1. Pb5CdSeTe5 (P3m1): PET-OMAD-S (machine-learned potential) cell volume per atom 31.4 A^3/atom
2. tetragonal CoNi<sub>3</sub>Ge<sub>2</sub> (P4mm), +1.6% biaxial strain in the (001) plane: r²SCAN cell volume per atom 12.1 A^3/atom
3. trigonal TiMoN<sub>2</sub> (P-3m1): optB86b-vdW cell volume per atom 9.8 A^3/atom
4. rhombohedral In<sub>3</sub>Al<sub>2</sub>As<sub>2</sub>Sb<sub>3</sub> (R3m): PET-OMAD-S (machine-learned potential) cell volume per atom 29.7 A^3/atom
5. Ti4GaC2O (P-6m2): AM05 cell volume per atom 11.5 A^3/atom
6. monoclinic Sc<sub>2</sub>TaNbO<sub>8</sub> (P2): GGA-PBEsol cell volume per atom 11.6 A^3/atom
7. tetragonal Au<sub>15</sub>AgSn<sub>4</sub> (P4/mmm): r²SCAN cell volume per atom 18.7 A^3/atom
8. full-Heusler TiFe<sub>2</sub>Ge: SCAN cell volume per atom 11.8 A^3/atom
9. hexagonal AsSb (P6<sub>3</sub>/mmc): rev-vdW-DF2 cell volume per atom 25.2 A^3/atom [experiment: AsSb (R-3m): volume 25.35 Å³/atom (diffraction)]
10. tetragonal Ti<sub>2</sub>Nb<sub>3</sub>Ru<sub>5</sub> (P4/mmm): PET-MAD-S 1.6 (machine-learned potential) cell volume per atom 15.5 A^3/atom
11. orthorhombic Al<sub>5</sub>Ag (Pmma): r2SCAN-L cell volume per atom 16.4 A^3/atom
12. orthorhombic V<sub>4</sub>O<sub>9</sub> (Pnma): MACE-MPA-0 (machine-learned potential) cell volume per atom 12.3 A^3/atom [experiment: volume 11.76 Å³/atom (diffraction)]
13. Ba2LaTaO6 (C2/m): MACE-MPA-0+D3(BJ) (machine-learned potential) cell volume per atom 16.3 A^3/atom
14. Ni5Sn (C2/m), no spin: GGA-PBEsol cell volume per atom 11.7 A^3/atom
15. triclinic AgHg<sub>2</sub>InSe<sub>2</sub>S<sub>2</sub> (P1): r²SCAN cell volume per atom 27.0 A^3/atom
16. tetragonal ordered GaTe<sub>0.5</sub>S<sub>0.5</sub> (P4/mmm), at 4 GPa: PET-OMAD-S (machine-learned potential) cell volume per atom 20.1 A^3/atom
17. orthorhombic Ti<sub>3</sub>MoAl<sub>2</sub> (Cmmm): EAM (force field) cell volume per atom 17.5 A^3/atom
18. tetragonal Pt<sub>3</sub>PdCo<sub>4</sub> (P4mm), spins ferromagnetic: GGA-PBEsol cell volume per atom 12.8 A^3/atom
19. Cs2ZnCl3F2 (Amm2), -0.5% uniaxial strain along [010]: PET-OMAD-S (machine-learned potential) cell volume per atom 26.4 A^3/atom
20. Ge3S2Te4 (P3m1): rev-vdW-DF2 cell volume per atom 24.8 A^3/atom
21. orthorhombic CrMn<sub>3</sub>Ni<sub>2</sub> (Amm2): MEAM (force field) cell volume per atom 11.9 A^3/atom
22. W3ReMn8 (P3m1): OFR2 cell volume per atom 11.9 A^3/atom
23. Ca3SiO (Pnma), -0.5% biaxial strain in the (010) plane: r²SCAN cell volume per atom 20.7 A^3/atom [experiment: unstrained Ca3SiO (Pnma): volume 20.98 Å³/atom (diffraction)]
24. orthorhombic GeIF<sub>3</sub> (Cmc2<sub>1</sub>), at 3 GPa: r2SCAN+rVV10 cell volume per atom 18.3 A^3/atom
25. orthorhombic CoNiAl<sub>2</sub> (Pmma): EAM (force field) cell volume per atom 11.4 A^3/atom
26. rhombohedral Mg<sub>4</sub>PdCu<sub>2</sub> (R-3m): GGA-PBEsol cell volume per atom 17.0 A^3/atom
27. hexagonal LaAu (P6<sub>3</sub>/mmc): r²SCAN cell volume per atom 30.4 A^3/atom
28. rhombohedral La<sub>2</sub>PdCuO<sub>6</sub> (R-3), +3% biaxial strain in the (0001) plane: r²SCAN cell volume per atom 12.6 A^3/atom
29. tetragonal La<sub>2</sub>Ru<sub>2</sub>SnSi (P4mm): HSE12s+SOC cell volume per atom 23.2 A^3/atom
30. monoclinic LaAu<sub>3</sub>As<sub>2</sub> (C2/m): GGA-PBEsol cell volume per atom 20.8 A^3/atom
31. trigonal HfSTe (P3m1): r2SCAN+D3(BJ) cell volume per atom 26.4 A^3/atom
32. orthorhombic ZnAl<sub>5</sub> (Cmmm): r²SCAN cell volume per atom 15.7 A^3/atom